Calculated properties

compound & symmetry & case & theory & remark & calculated minimum vertical band gap [eV] & experiment \\
\hline
ZrS$_{2}$ & P$\bar{3}$m1 & - & HSE06 & - & 2.271 & - \\
ordered In$_{0.5}$GaAl$_{0.5}$O$_{3}$ & Cm & +1% biaxial strain in the (100) plane & PBE0@PBE & - & 4.494 & - \\
LaOI & P4/nmm & - & PBE+D3 & - & 3.253 & band gap 4.82 eV (powder, diffuse reflectance) \\
ordered Ge$_{0.25}$Si$_{0.75}$ & Imm2 & - & MS2 & - & 1.074 & - \\
ordered Hf$_{0.5}$Zr$_{0.5}$S$_{1.5}$Se$_{0.5}$ & P3m1 & +2% uniaxial strain along [0001] & r2SCAN+rVV10 & - & 1.555 & - \\
InGaAlAs$_{3}$ & P3m1 & - & B3LYP & - & 1.307 & - \\
GaAlO$_{3}$ & R32 & at 2.5 GPa & PBE & - & 3.992 & GaAlO3 (alloy, R-3c): band gap 6.45 eV (film, XPS energy-loss onset) \\
Mg$_{2}$GeO$_{4}$ & P$\bar{3}$m1 & - & HSE06@PBE & - & 5.120 & Mg2GeO4 (spinel, Fd-3m): optical gap 5.1 eV (film, spectroscopic ellipsometry) \\
Ga$_{3}$PAs$_{2}$ & Cm & +2.4% uniaxial strain along [001] & HSE06@PBE & - & 1.143 & - \\
ordered W$_{0.5}$Mo$_{0.5}$S$_{0.5}$Te$_{1.5}$ & Imm2 & -3% biaxial strain in the (010) plane, other dimensions held & LDA & - & 0.642 & - \\
KZnF$_{3}$ fluoroperovskite & - & -2.4% uniaxial strain along [001], other dimensions held & AM05 & - & 5.338 & - \\
PdSeS & P2$_{1}$/c & -2.4% biaxial strain in the (010) plane & r2SCAN+rVV10 & - & 0.908 & unstrained PdSeS (alloy, Pbca): band gap 0.65 eV \\
ordered Sn$_{0.5}$Ge$_{0.5}$O$_{2}$ & Cmmm & +1.5% biaxial strain in the (001) plane, other dimensions held & HSE06@PBE & - & 2.436 & - \\
ordered Sn$_{0.5}$Ge$_{0.5}$Se$_{0.5}$Te$_{0.5}$ & Pm & at 1.5 GPa & GW (G0W0@PBE) & - & 0.673 & - \\
ordered LiTa$_{0.5}$Nb$_{0.5}$O$_{3}$ & R$\bar{3}$ & at 6 GPa & PBE & - & 3.027 & - \\
ordered Sn$_{0.25}$Ge$_{0.75}$Se$_{0.75}$Te$_{0.25}$ & Pm & - & PBEsol & - & 0.478 & - \\
InGa$_{2}$N$_{3}$ & P6$_{3}$mc & -1% biaxial strain in the (0001) plane & GLLB-SC & - & 1.202 & - \\
ordered Na$_{1.5}$Li$_{1.5}$P & P3m1 & - & PBEsol & - & 1.043 & - \\
ordered MgS$_{0.75}$Te$_{0.25}$ & Cm & - & PBEsol & - & 1.855 & - \\
ordered SrZr$_{0.5}$Ti$_{0.5}$O$_{3}$ & P4/mmm & - & r²SCAN & - & 2.556 & - \\
FeSb$_{2}$ & Pnnm & started as Pnnm & r²SCAN & doubtful: the gap is so narrow that the bands may be crossed or inverted & 0.373 & smallest direct gap 0.13 eV (marcasite, optical conductivity) \\
Sr$_{2}$HfSnO$_{6}$ & P4/m & - & PBEsol & - & 3.605 & - \\
In$_{2}$GaP$_{3}$ & I$\bar{4}$m2 & - & TASK & - & 1.993 & - \\
K2NiF4-type Ba$_{2}$SnO$_{4}$ & - & - & optB88-vdW & - & 2.519 & - \\
ordered Sn$_{0.5}$Ge$_{0.5}$O & Cm & - & HSE06@PBE & - & 2.921 & - \\
lonsdaleite Ge & - & at 4.5 GPa & HSE06 & - & 0.490 & - \\
Li3BaGaTe4 & P-43m & - & HSE06 & - & 2.139 & - \\
ordered Cd$_{0.5}$Zn$_{0.5}$O & P3m1 & - & B3LYP & - & 1.534 & - \\
HfSn$_{2}$N$_{4}$ & Pm & - & HSE06@PBE & - & 1.657 & - \\
ScInN2 & Cm & - & RPBE & - & 1.012 & - \\
InTe & - & 2D form & HSE06 & - & 2.093 & - \\
beta-GaS & - & - & HSE06@PBE & - & 2.533 & smallest direct gap 3.05 eV (hexagonal) \\